Li4Sr2MgSi2N6 [C2/m]; r²SCAN; lattice contribution to the thermal conductivity along a at 300 K (Boltzmann transport, r2SCAN functional): 2.89 W/(m·K); lattice thermal conductivity along the b axis at 300 K (BTE, r2SCAN): 2.28 W/(m·K); r2SCAN BTE lattice thermal conductivity along c at 300 K: 2.91 W/(m·K); phonon mean free path at 50% cumulative lattice thermal conductivity at 300 K (BTE, r2SCAN): 11.7 nm; isotopically pure average lattice thermal conductivity at 300 K (r2SCAN, BTE): 2.77 W/(m·K); four-phonon scattering fraction for heat-carrying modes at 300 K from the Boltzmann transport equation with r2SCAN: 13.0 %
stannite-type CuZn2GaSe4; r²SCAN; lattice contribution to the thermal conductivity along a at 300 K (Boltzmann transport, r2SCAN functional): 9.17 W/(m·K); lattice thermal conductivity along the b axis at 300 K (BTE, r2SCAN): 9.17 W/(m·K); r2SCAN BTE lattice thermal conductivity along c at 300 K: 9.94 W/(m·K); phonon mean free path at 50% cumulative lattice thermal conductivity at 300 K (BTE, r2SCAN): 149.7 nm; isotopically pure average lattice thermal conductivity at 300 K (r2SCAN, BTE): 9.59 W/(m·K); four-phonon scattering fraction for heat-carrying modes at 300 K from the Boltzmann transport equation with r2SCAN: 13.0 %
scheelite SrWO4 [I4_1/a]; r²SCAN; lattice contribution to the thermal conductivity along a at 300 K (Boltzmann transport, r2SCAN functional): 3.17 W/(m·K); lattice thermal conductivity along the b axis at 300 K (BTE, r2SCAN): 3.17 W/(m·K); r2SCAN BTE lattice thermal conductivity along c at 300 K: 3.02 W/(m·K); phonon mean free path at 50% cumulative lattice thermal conductivity at 300 K (BTE, r2SCAN): 19.4 nm; isotopically pure average lattice thermal conductivity at 300 K (r2SCAN, BTE): 3.13 W/(m·K); four-phonon scattering fraction for heat-carrying modes at 300 K from the Boltzmann transport equation with r2SCAN: 6.1 % [experiment: thermal conductivity = 3.133 W/(m K) (in the basal plane, 303.15 K, laser flash diffusivity with DSC specific heat), thermal conductivity = 2.948 W/(m K) (along c, 303.15 K, laser flash diffusivity with DSC specific heat)]
In2Ga4O9 [P-3c1]; r²SCAN; lattice contribution to the thermal conductivity along a at 300 K (Boltzmann transport, r2SCAN functional): 6.34 W/(m·K); lattice thermal conductivity along the b axis at 300 K (BTE, r2SCAN): 6.34 W/(m·K); r2SCAN BTE lattice thermal conductivity along c at 300 K: 8.68 W/(m·K); phonon mean free path at 50% cumulative lattice thermal conductivity at 300 K (BTE, r2SCAN): 43.6 nm; isotopically pure average lattice thermal conductivity at 300 K (r2SCAN, BTE): 7.19 W/(m·K); four-phonon scattering fraction for heat-carrying modes at 300 K from the Boltzmann transport equation with r2SCAN: 7.0 %